We ran DD-r2SCANH with spin-orbit coupling on Cs2PbF6 (P-3m1) and found that its theoretical band gap is 8.96 eV.
We ran HSE on Al3BO6 (P-1) and found that its theoretical band gap is 7.82 eV.
When CaPd<sub>2</sub>Ge<sub>2</sub> (P4/nmm) is calculated with r²SCAN, the theoretical band gap is 0.00 eV. When CaPd2Ge2 (I4/mmm) is measured, the band gap is 0 eV (a metal, no gap).
We ran r²SCAN on GdPd2Pt2 (Cmmm) and found that its theoretical band gap is 0.00 eV.